{"compound": "niobium tin selenide (NbSnSe₄)", "system": "freestanding sheet, biaxial strain ε∥ = +2%", "method": "DFT-LDA", "density of states within about 0.2 eV of the Fermi level [states/eV per atom]": 0.525}
{"compound": "post-perovskite magnesium metagermanate", "system": "under biaxial strain of +1% in the (001) plane, other dimensions fixed", "method": "optB88-vdW", "calculated smallest direct gap [eV]": 2.598, "experiment": "unstrained MgGeO3 (Pbca): optical gap 5.68 eV (polycrystal, 295 K, diffuse reflectance)"}
{"compound": "ordered ZrPtSe₂.₅Te₁.₅", "space_group": "Pm", "method": "r²SCAN+rVV10", "density of states within about 0.4 eV of the Fermi level [states/eV per atom]": 0.221}
{"compound": "ZrFeRu₄ intermetallic", "space_group": "F4̄3m", "method": "SevenNet-0 (machine-learned potential)", "bulk modulus [GPa]": 223}
{"compound": "tiemannite (mercury selenide)", "method": "DFT (r2SCAN)", "remark": "without LO-TO splitting", "highest zone-center phonon [cm-1]": 115, "experiment": "highest zone-centre phonon 132 cm⁻¹ (far-infrared reflectivity)"}
{"compound": "NaBrF6", "space_group": "R-3m", "method": "DFT-LDA", "volume [Å³/atom]": 14.0}
{"compound": "AmO2", "space_group": "Fm-3m", "method": "hybrid DFT (HSE06)", "volume [Å³/atom]": 12.9, "experiment": "volume 12.95 Å³/atom (diffraction)"}
{"compound": "Y₃Fe₂Co₆Ni intermetallic", "space_group": "R3̄m", "method": "PET-OMat-S (machine-learned potential)", "volume [Å³/atom]": 14.6}
{"compound": "Hf2PdO", "space_group": "Cmcm", "system": "on the lattice of Hf2PdN", "method": "DFT (r2SCAN)", "mean distance to the nearest neighbour [Å]": 2.374, "mean distance from the O site to its 6 nearest neighbours [Å]": 2.277}
{"compound": "hafnium zirconium vanadium oxide (Hf₂ZrVO₈)", "space_group": "Pmm2", "method": "DFT (PBEsol)", "magnetic moment [μB/atom]": 0.08}
{"compound": "tin selenide (SnSe₃)", "space_group": "P4/nmm", "method": "hybrid DFT (HSE06)", "volume [Å³/atom]": 26.2}
{"compound": "barium zirconium tantalum oxide (Ba₂ZrTaO₆)", "space_group": "Fm3̄m", "method": "DFT (PBEsol)", "formation energy [eV/atom]": -3.19}